{"compound": "Cu2Se3", "space_group": "R-3m", "system": "on the lattice of Cu2Te3", "method": "rVV10", "density of states within about 0.2 eV of the Fermi level [states/eV per atom]": 0.675}
{"compound": "Ba3ZnO4", "space_group": "R-3c", "method": "MACE-MPA-0 (machine-learned potential)", "shear modulus (Hill average) [GPa]": 31.76, "Young's modulus (Hill average) [GPa]": 82.45, "elastic constant C11 [GPa]": 128.6, "elastic constant C12 [GPa]": 54.62, "elastic constant C13 [GPa]": 44.13, "elastic constant C33 [GPa]": 85.56}
{"compound": "Bi6S2Te7", "space_group": "No. 12", "system": "biaxially strained by -3% in the (100) plane", "method": "rev-vdW-DF2", "energy relative to the unstrained cell [meV/atom]": 13.67, "mean in-plane stress, positive in tension [GPa]": -1.009}
{"compound": "HgCl2", "space_group": "Pnma", "system": "+1.5% biaxial strain in the (100) plane", "method": "evGW0@r²SCAN", "calculated band gap [eV]": 5.87, "experiment": "unstrained HgCl2 (Pnma): optical gap = 4.45 eV (300 K, optical absorption edge)"}
{"compound": "PtPd2Sc3Li3Si3", "space_group": "No. 44", "method": "B3LYP", "calculated band gap [eV]": 1.51}
{"compound": "Ag3PSe4", "space_group": "No. 31", "system": "(001) plane strained biaxially by +3%, remaining dimensions unchanged", "method": "DFT-PBEsol", "remark": "doubtful: the gap is so narrow that the bands may be inverted", "hole mass (harmonic mean over directions) [m_e]": 0.887}
{"compound": "Pb2MgCaP4", "space_group": "No. 40", "method": "DFT-PBEsol", "calculated band gap [eV]": 0.00}
{"compound": "Cu2NiCo3", "space_group": "No. 99", "system": "biaxially strained by +0.5% in the (001) plane", "method": "SCAN+rVV10", "magnetic moment [μB/atom]": 1.01}